DFT results

GeSb2SeTe3 in Imm2 was studied in AM05, where its ΔE_f equals -0.04 eV/atom.
Within revPBE, TiPtSi in F-43m (-2.4% biaxial strain parallel to (001)) is found to have an average volume per atom of 17.1 A^3/atom.
Within MACE-MPA-0 (machine-learned potential), HfSi4C5 in I-4 is found to have a C44 of 114.6 GPa, a Poisson's ratio (Hill) of 0.310, a polycrystalline longitudinal elastic wave velocity v_l of 7.717 km/s, a polycrystalline transverse sound velocity of 4.047 km/s and a Debye temperature derived from elastic moduli of 595.3 K.
Within PBEsol, CrMn2Te3 in C2/m is found to have a lattice parameter a of 20.67 angstrom, a b-axis length of 3.981 angstrom, a c of 6.120 angstrom, a ρ_calc of 7.182 g/cm³, an average nearest-neighbor distance ⟨d_NN⟩ of 2.749 angstrom and an angle between the a and c axes of the conventional cell of 90.02 °.
FeCo3Ni in Cm was studied in PET-OMat-S (machine-learned potential), where its Hill-averaged shear modulus G_H equals 76.41 GPa, its VRH Young's modulus equals 199.4 GPa, its Poisson's ratio (Hill) equals 0.305, its polycrystalline longitudinal elastic wave velocity v_l equals 5.565 km/s, its polycrystalline transverse sound velocity equals 2.949 km/s and its Debye temperature derived from elastic moduli equals 441.1 K.
Al2TeSe in R3m was studied in PBE+D3(BJ), where its lattice parameter a equals 3.901 angstrom, its c equals 24.93 angstrom, its ρ_calc equals 3.950 g/cm³, its average nearest-neighbor distance ⟨d_NN⟩ equals 2.549 angstrom, its shortest bond length from Se to its first coordination sphere equals 2.505 angstrom and its longest Se–neighbour distance in the first coordination sphere equals 2.505 angstrom.
NiCu3Al4 in Pmmm was studied in PW91 (remark: doubtful: the k-mesh, or the interpolation on it, may be too coarse), where its near-Fermi-level density of states (DOS, window half-width ≈ 0.2 eV) equals 0.216 states/eV per atom.
Within CHGNet 0.3.0 (machine-learned potential), MgCd2ZnO4 in R3m is found to have a lowest optical phonon frequency at Γ (imaginary shown as negative) of 37.91 cm⁻¹.
GaAl in Aem2 was studied in PBE+D3(BJ), where its ΔE_f equals 0.09 eV/atom.
Within LDA, Pb5C4Ge in R3m is found to have a calculated band-gap energy of 0.00 eV.
Within PET-MAD-S 1.6 (machine-learned potential), SiTi in Fm-3m (-1.5% biaxial strain parallel to (001)) is found to have a strain energy per atom of 7.435 meV atom⁻¹ and an average in-plane stress (σ_xx + σ_yy)/2 (tensile > 0) of -5.171 GPa.
Al4PSb2As in Pmm2 (at 8 GPa) was studied in PBEsol, where its calculated band-gap energy equals 0.44 eV.
Within PBE+D3(BJ), In4NPAs2 in Cm (remark: doubtful: it includes the strain energy of another functional's geometry) is found to have a ΔE_f of -0.01 eV/atom.
alpha-NiS in P63/mmc was studied in PBE, where its ρ_calc equals 5.634 g/cm³, its average nearest-neighbor distance ⟨d_NN⟩ equals 2.377 angstrom, its lattice parameter a equals 3.449 angstrom, its c equals 5.192 angstrom and its S-site bond length averaged over the 6 nearest neighbours equals 2.377 angstrom. When it is measured, the density is 5.5 g/cm³ (NiAs type) and a = 9.62 Å (β, hexagonal).
Na4TeO5 in P-1 (+2.4% biaxial strain in the (001) plane) was studied in PBEsol, where its calculated direct gap E_g,dir equals 2.128 eV.
Within mBJ, K2TaNbO6 in P4/mmm is found to have a calculated direct gap E_g,dir of 2.737 eV.
Within PBE, Ag2S in Cmcm (+2.4% biaxial strain parallel to (100)) is found to have an average volume per atom of 21.7 A^3/atom. Measurements on unstrained Ag2S (P21/c) find a volume of 18.95 Å³/atom (diffraction).
Within PBE, Ti3Al4 in C2/m is found to have a near-Fermi-level density of states (DOS, window half-width ≈ 0.2 eV) of 0.744 states/eV per atom.
Within PBE+D3(BJ), BiSbTe4 in P-6m2 is found to have a ρ_calc of 7.558 g/cm³, an average nearest-neighbor distance ⟨d_NN⟩ of 3.109 angstrom, a lattice parameter a of 4.046 angstrom, a c of 13.04 angstrom and a Sb-site bond length averaged over the 6 nearest neighbours of 3.077 angstrom.
Within PBE, In3Ag5O4 in C2/m (at 2 GPa) is found to have a longest In–neighbour distance in the first coordination sphere of 2.356 angstrom and a ΔV/V_0 of -4.099 %.
TlCrSiO4 in P213 was studied in PBE+U, where its average volume per atom equals 18.1 A^3/atom.
Within SevenNet-l3i5 (machine-learned potential), Ge2S3Te in R-3m is found to have a Hill-averaged shear modulus G_H of 17.27 GPa, a VRH Young's modulus of 45.52 GPa, a C11 of 61.95 GPa, a C12 of 26.52 GPa, a C13 of 28.75 GPa and a C33 of 88.37 GPa.
Within PBE+U, CuCoAsO4 in Cmcm is found to have a total magnetic moment per atom of 0.00 μB per atom.
Pb3SnTe4 in P4/mmm was studied in PBE, where its ρ_calc equals 7.453 g/cm³, its average nearest-neighbor distance ⟨d_NN⟩ equals 3.249 angstrom, its lattice parameter a equals 4.614 angstrom, its c equals 13.09 angstrom and its Te-site bond length averaged over the 6 nearest neighbours equals 3.266 angstrom.
Within PBEsol, VPtTe4 in P2/m (at a pressure of 2 GPa) is found to have an average volume per atom of 23.9 A^3/atom.
L10 NiPt was studied in PBEsol, where its average volume per atom equals 12.8 A^3/atom.
Within PBEsol, FeMn3Zn4 in P4/mmm (+3% biaxial (001) strain at constant perpendicular cell length) is found to have an average nearest-neighbor distance ⟨d_NN⟩ of 2.628 angstrom, a shortest bond length from Mn to its first coordination sphere of 2.632 angstrom and a longest Mn–neighbour distance in the first coordination sphere of 2.719 angstrom.
TiNb5C3N3 in Cm (-2.4% biaxial strain parallel to (010)) was studied in PBE, where its near-Fermi-level density of states (DOS, window half-width ≈ 0.4 eV) equals 0.381 states/eV per atom, its strain energy per atom equals 24.04 meV atom⁻¹ and its average in-plane stress (σ_xx + σ_yy)/2 (tensile > 0) equals -15.13 GPa.
Within PET-MAD-S 1.6+D3(BJ) (machine-learned potential), GaAlAsSb in R3m (+1% biaxial strain parallel to (0001)) is found to have an average volume per atom of 25.8 A^3/atom.
BaAg2As2 in I4/mmm was studied in PBE, where its average volume per atom equals 24.1 A^3/atom. When BaAg2As2 (I4/mmm) is measured, the volume is 23.02 Å³/atom (295 K, diffraction).
TaNb in P4/nmm (-3% biaxial strain parallel to (001)) was studied in PET-OMAD-S (machine-learned potential), where its strain energy per atom equals 16.47 meV atom⁻¹ and its average in-plane stress (σ_xx + σ_yy)/2 (tensile > 0) equals -5.886 GPa.
Pb2SiC in P-6m2 was studied in LDA, where its lowest optical phonon frequency at Γ (imaginary shown as negative) equals -207.0 cm⁻¹.